{"compound": "HfSiC2", "space_group": "P3m1", "method": "PBEsol", "density of states within about 0.4 eV of the Fermi energy [states/eV per atom]": 0.385}
{"compound": "Ga2Co2SiO8", "space_group": "C2/m", "method": "PBE+U", "enthalpy of formation [eV atom⁻¹]": -2.03}
{"compound": "GaAlF6", "space_group": "R-3", "system": "+2.25% biaxial strain in the (0001) plane", "method": "HSE06@PBE", "calculated band gap Eg [eV]": 7.91}
{"compound": "TaPb2FeO6", "space_group": "Fm-3m", "system": "-3% uniaxial strain along [001], other dimensions held", "method": "PET-OMat-S (machine-learned potential)", "remark": "not the ground state", "energy relative to the unstrained structure [meV/atom]": 11.21, "uniaxial stress (+ tensile, − compressive) [GPa]": -9.613}
{"compound": "Cu6SbAsSe8", "space_group": "Amm2", "system": "-0.75% biaxial strain in the (001) plane", "method": "PBEsol", "volume [Å³ per atom]": 21.5}
{"compound": "TiHf3S8", "space_group": "P-3m1", "method": "rVV10", "volume [Å³ per atom]": 22.0}
{"compound": "FeCo2Ni", "space_group": "C2/m", "system": "+1.5% uniaxial strain along [010]", "method": "PBE", "longest Ni–neighbour distance in the first coordination sphere [Å]": 2.533, "average lateral strain [%]": -0.498}
{"compound": "BN", "space_group": "Fmm2", "system": "-1% uniaxial strain along [001]", "observed": "BN (hexagonal (h-BN), P63/mmc): smallest direct gap = 6.4 eV (film, 300 K, photocurrent spectroscopy)", "method": "GW (G₀W₀@PBEsol)", "calculated direct band gap [eV]": 6.263}
{"compound": "VMoS4", "system": "sheet, +1.6% uniaxial strain in its plane, at right angles to a shortest lattice vector, other dimensions held", "method": "PBEsol", "avg. NN distance rNN [Å]": 2.350, "vertical height h between the lowest and highest atoms [Å]": 3.030, "shortest bond length from Mo to its first coordination sphere [Å]": 2.386, "longest Mo–neighbour distance in the first coordination sphere [Å]": 2.391}
{"compound": "HgCa2Sb", "space_group": "Fm-3m", "system": "+3% biaxial strain in the (111) plane, other dimensions held", "method": "PET-OMat-S (machine-learned potential)", "energy relative to the unstrained structure [meV/atom]": 11.54, "average in-plane normal stress (+ tensile, − compressive) [GPa]": 2.017}
{"compound": "Fe2Sr2OS2F2", "space_group": "I4/mmm", "observed": "ordered moment = 3.3 μB (for Fe, give or take 0.1, taking the structure to be a non-collinear two-k one, at 12 to 20 K, by neutron diffraction, on a powder)", "method": "PBEsol", "density of states within about 0.2 eV of the Fermi energy [states/eV per atom]": 0.521, "spin polarisation in the vicinity of the Fermi level [%]": -28.23, "largest local magnetic moment (spin contribution) [μ_B]": 2.913}
{"compound": "AlInAsSb", "space_group": "R3m", "system": "at 1 GPa", "method": "PBE", "a-axis length [Å]": 4.356, "unit-cell parameter c [Å]": 21.23, "density [g/cm^3]": 4.835, "avg. NN distance rNN [Å]": 2.566, "shortest bond length from Al to its first coordination sphere [Å]": 2.466, "longest Al–neighbour distance in the first coordination sphere [Å]": 2.667}
{"compound": "WV", "space_group": "Cmmm", "system": "+1% biaxial strain in the (001) plane", "method": "PBEsol", "density of states at the Fermi level [states/eV per atom]": 0.885, "⟨vF⟩ [10⁵ m/s]": 5.030, "energy relative to the unstrained structure [meV/atom]": 3.332, "average in-plane normal stress (+ tensile, − compressive) [GPa]": 3.796}
{"compound": "elpasolite LaNaCs2Cl6", "space_group": "Fm-3m", "method": "PBEsol", "calculated band gap Eg [eV]": 4.99}
{"compound": "VTi3Si8", "space_group": "Amm2", "system": "-2.4% biaxial strain in the (001) plane", "method": "LDA", "volume [Å³ per atom]": 13.0}
{"compound": "ScYO3", "space_group": "P63/mmc", "system": "+1.6% uniaxial strain along [1-100]", "observed": "ScYO3 (phase not stated): band gap = 5.8 eV (film, co-sputtered on Ge)", "method": "HSE06", "calculated band gap Eg [eV]": 4.89}